[vdW-DF-cx] BCT-ZnO, +3% equibiaxial strain in (001): volume per atom = 13 Å³/atom; vs experiment: unstrained ZnO (P63mc): volume 11.80 Å³/atom (diffraction)
[DFT-PBEsol] CeFeSi (P4/nmm): largest local spin magnetic moment μ_spin = 0.194 Bohr magnetons
[rev-vdW-DF2] Ni2GeSi (Pmc21), -2.4% equibiaxial strain in (001): D(E) averaged from about 0.2 eV below to about 0.2 eV above EF = 0.281 states/eV per atom, elastic strain energy = 8.179 meV/atom, ⟨σ∥⟩ (tension positive) = -4.260 GPa
[rev-vdW-DF2] B2NP (P-6m2): bulk modulus B = 93 GPa